First-principles data

Calculations on TlZnB5O10 [Ibam, orthorhombic] with r2SCAN yield a shear modulus G of 47 GPa and an E-modulus of 125 GPa. With r2SCAN+D4, we obtain for GaTiTeSe2Cl [P-3m1, trigonal] a shear modulus G of 14 GPa and an E-modulus of 35 GPa. Calculations on BaIr2P4 [I4/mmm, tetragonal] with r2SCAN yield a shear modulus G of 70 GPa and an E-modulus of 177 GPa. With r2SCAN, we obtain for RbScO2 [Pna2_1, orthorhombic] a shear modulus G of 19 GPa and an E-modulus of 50 GPa. Calculations on AgBiO2 [C2/c, monoclinic] with r2SCAN yield a shear modulus G of 11 GPa and an E-modulus of 30 GPa. With r2SCAN, we obtain for ordered Cu3PSe2.5S1.5 [Pm, monoclinic] a shear modulus G of 34 GPa and an E-modulus of 89 GPa. With r2SCAN, we obtain for Pt5Ga3 [Pmma] a shear modulus G of 56 GPa and an E-modulus of 153 GPa. With r2SCAN, we obtain for Ti3Si [P4_2/n, tetragonal] a shear modulus G of 72 GPa and an E-modulus of 182 GPa. With r2SCAN, we obtain for Nb6AgBi [Pm-3, cubic] a shear modulus G of 21 GPa and an E-modulus of 60 GPa. With r2SCAN, we obtain for Cs6MgGe8 [Pa-3, cubic] a shear modulus G of 5 GPa and an E-modulus of 14 GPa. With r2SCAN+rVV10, we obtain for AgZnAlTe3 [Cm, monoclinic] a shear modulus G of 19 GPa and an E-modulus of 51 GPa. With PBEsol, we obtain for Cr3Ir2Au2 [I4/mmm, tetragonal] a shear modulus G of 94 GPa and an E-modulus of 245 GPa. With r2SCAN, we obtain for SrCaPrSbO6 [P-1, triclinic] a shear modulus G of 65 GPa and an E-modulus of 167 GPa. Calculations on Zr3V2Si3C [P63/mcm] with PBEsol yield a shear modulus G of 130 GPa and an E-modulus of 316 GPa. Calculations on Cd2Re2O7 [Fd-3m] with r2SCAN+rVV10 yield a shear modulus G of 90 GPa and an E-modulus of 232 GPa. With r2SCAN, we obtain for GaAsO4 [P2/c, monoclinic] a shear modulus G of 23 GPa and an E-modulus of 56 GPa. Calculations on Zn(OH)F [Pnma, orthorhombic] with r2SCAN+rVV10 yield a shear modulus G of 35 GPa and an E-modulus of 92 GPa. With r2SCAN, we obtain for RbSc19Zr4O4 [P-6m2] a shear modulus G of 46 GPa and an E-modulus of 115 GPa. Calculations on Ca3Cu4MgN4 [P-4m2, tetragonal] with r2SCAN yield a shear modulus G of 56 GPa and an E-modulus of 143 GPa. With r2SCAN, we obtain for ScGaO3 [R3c] a shear modulus G of 83 GPa and an E-modulus of 219 GPa. Calculations on Mo3ZnSi5 [Fdd2, orthorhombic] with r2SCAN yield a shear modulus G of 134 GPa and an E-modulus of 329 GPa. Calculations on MgAlGeN3 [Cc, monoclinic] with r2SCAN yield a shear modulus G of 105 GPa and an E-modulus of 263 GPa. With r2SCAN, we obtain for CoPtN [P4/mmm] a shear modulus G of 66 GPa and an E-modulus of 182 GPa. Calculations on Zr4TiCN4 [I4/m, tetragonal] with r2SCAN yield a shear modulus G of 166 GPa and an E-modulus of 410 GPa. When Zr4TiCN4 (alloy, Fm-3m) is measured, the Young's modulus is 430 GPa (sound velocity).